Calculated properties

fcc palladium / optB88-vdW / second-order elastic constant C44 69.70 GPa / Poisson's ratio ν_H in the Hill approximation 0.381 / isotropic aggregate V_P 4.440 km s⁻¹ / speed of sound (shear waves, polycrystal) 1.946 km s⁻¹ / Debye temperature (elastic) 263.6 K [lab value: C44 = 71.73 GPa (single crystal, 300 K), Poisson's ratio = 0.39 (fcc, 298 K, annealed), longitudinal speed of sound = 4.64 km/s (cubic, 0 K), transverse speed of sound = 1900 m/s (fcc), Debye temperature = 270 K (resistivity, Bloch-Grüneisen fit, high-temperature value (theta/3 to theta))]